Calculated properties

DFT (PBEsol) predicts that AlIn3P4 in P-43m has a lattice constant a of 5.770 Å, a density of 4.281 g/cm³, a mean distance to the nearest neighbour of 2.445 Å, a shortest distance from In to its first shell of neighbours of 2.537 Å and a longest distance from In to its first shell of neighbours of 2.537 Å.
DFT (PBE) gives trigonal SiC in P3m1, #156 a density of 3.174 g/cm³, a mean distance to the nearest neighbour of 1.894 Å, a lattice constant a of 3.093 Å, a lattice constant c of 12.65 Å and a shortest distance from Si to another atom of 1.893 Å. In experiments on SiC (α, P63mc), the density is 3.19 g/cm³ (ceramic).
PET-OMat-S (machine-learned potential) predicts that monoclinic In3NP2 in Pm, #6 (-0.8% (001) biaxial strain) has a volume of 22.2 Å³/atom.
DFT (PBEsol) predicts that hexagonal WAlN2 in P-6m2, #187 has a calculated band gap of 0.00 eV.
HSE06@PBE predicts that trigonal NaKSeO4 in P-3m1, #164 has a calculated smallest direct gap of 5.637 eV.
DFT (PBE) gives tetragonal AlAgSi2N4 in I-4, #82 a density of 4.779 g/cm³, a mean distance to the nearest neighbour of 1.846 Å, a lattice constant a of 4.507 Å, a lattice constant c of 8.451 Å and a mean distance from the Ag site to its 4 nearest neighbours of 2.213 Å.
HSE06@PBE predicts that h-BN in P63/mmc (-1% uniaxial strain along [11-20]) has a calculated smallest direct gap of 4.874 eV. Measurements on BN (hexagonal (layered), P63/mmc) find a smallest direct gap of 6.42 eV (film, 300 K, photocurrent excitation spectroscopy).
DFT (PBE) predicts that cubic Co3Te4 in Fd-3m, #227 (+1% (001) biaxial strain) has a net moment of 0.00 μB/atom.
TPSS predicts that Nb3Si5C4Ge4 in Pm has a density of states within about 0.4 eV of the Fermi level of 0.332 states/eV per atom.
DFT (PBE) gives La7Ir3 in P63mc a density of 8.643 g/cm³, a mean distance to the nearest neighbour of 2.921 Å, a lattice constant a of 10.22 Å, a lattice constant c of 6.575 Å and a mean distance from the Ir site to its 6 nearest neighbours of 2.976 Å. When it is measured, a = 10.238, c = 6.478 Å (hexagonal Th7Fe3-type, powder x-ray diffraction).
DFT (PBEsol) predicts that monoclinic ScGaO3 in C2/m, #12 (constrained to the GaAlO3 lattice) has a mean distance to the nearest neighbour of 1.917 Å and a mean distance from the Sc site to its 4 nearest neighbours of 1.926 Å.
DFT-LDA gives 1T-NiTe2 in P-3m1, #164 an energy of formation of -0.23 eV/atom. Experiment gives it a formation enthalpy of -21 kcal/mol (298 K).
DFT (r2SCAN) gives Cd3Zn3STe5 in P3m1 (remark: doubtful) a lattice constant c of 21.73 Å.
DFT (PBEsol) gives orthorhombic VScSi2 in Pmma, #51 (5 GPa) a density of states within about 0.2 eV of the Fermi level of 0.884 states/eV per atom.
DFT (PBEsol) predicts that monoclinic Sn3HfO8 in P2/m, #10 (+1.2% (001) biaxial strain) has a lattice constant a of 4.848 Å, a lattice constant b of 3.244 Å, a lattice constant c of 9.429 Å, a density of 7.419 g/cm³, a mean distance to the nearest neighbour of 2.071 Å and a shortest distance from Hf to its first shell of neighbours of 2.080 Å.
DFT (PBE) gives monoclinic Nb5Ta3N8 in Pm, #6 (16 GPa) a density of states within about 0.4 eV of the Fermi level of 0.188 states/eV per atom.
PET-MAD-S 1.6+D3(BJ) (machine-learned potential) predicts that monoclinic AlCuCl2Br2 in Cm, #8 (remark: without LO-TO splitting) has a top optical phonon of 382 cm-1.
MACE-MPA-0 (machine-learned potential) gives YTiAl2O6 in R3 (remark: without LO-TO splitting) a top optical phonon of 686 cm-1.
B3LYP predicts that Ga3AsSb2 in Imm2 (-2.4% uniaxial strain along [100], other dimensions held) (remark: doubtful: the step to a band edge, which was taken from another method's bands, may not hold here) has a calculated band gap of 0.00 eV.
DFT (PBEsol) gives trigonal CdMgTe2 in P3m1, #156 (2 GPa) a lowest optical phonon at the zone centre (negative if imaginary) of 26.74 cm⁻¹, a mean electronic relative permittivity of 6.884 and a long-wavelength refractive index (mean over directions) of 2.624.
revTPSS gives rhombohedral ZnPb3SSe3 in R3m, #160 (remark: doubtful: it includes the strain energy of another functional's geometry) an energy of formation of -0.39 eV/atom.
DFT (PBE) gives rhombohedral CuAgCl2 in R-3m, #166 (remark: without LO-TO splitting) a top optical phonon of 197 cm-1.
PET-OMat-S (machine-learned potential) predicts that Hf3W3Ga2 in R32 has a bulk modulus of 151 GPa.
DFT (PBE) predicts that post-perovskite Ga2O3 has a calculated band gap of 1.50 eV. Experimentally, Ga2O3 (β, C2/m) has a band gap of 4.7 eV.
SevenNet-0 (machine-learned potential) gives a two-dimensional crystal of MoWTe4 (remark: without LO-TO splitting) a top optical phonon of 221 cm-1.
PBE0@PBE gives LaNbO4 in P-4m2 a calculated smallest direct gap of 4.691 eV. When LaNbO4 (monoclinic fergusonite, C2/c) is measured, the band gap is 4.35 eV (powder, UV-vis diffuse reflectance).
HSE06@PBE predicts that hexagonal AlInS3 in P6_3/mmc, #194 (+1% strain along the [11-20] axis, no transverse cell relaxation) has a calculated band gap of 2.08 eV.
PET-OMAD-S (machine-learned potential) predicts that Nb2Cr2CN in P4mm has a volume of 11.1 Å³/atom.
revTPSS predicts that SnSi3 in R3m (on the lattice of GeSi3) has a density of states within about 0.2 eV of the Fermi level of 0.085 states/eV per atom.
LAK gives trigonal ReTe2 in P-3m1, #164 a net moment of 0.73 μB/atom.
DFT (PBE) predicts that InP in P63/mmc has a density of states within about 0.2 eV of the Fermi level of 0.365 states/eV per atom, a mean Fermi velocity of 6.564 10⁵ m/s and an energy relative to the zinc blende structure of 304.5 meV/atom.
PET-OMat-S (machine-learned potential) gives rhombohedral Ga3In2N5 in R3m, #160 an elastic constant C44 of 63.33 GPa.